Cr4Al13Si4 (F-43m): theory against experiment

Lattice constant a. Calculations give 10.9 Å with PBE. In the lab it is 10.917 Å (α) and 10.9 Å.

Density. Calculations give 3.5 g/cm³ with r2SCAN. In the lab it is 3.405 g/cm³ (α-(AlCrSi), cubic).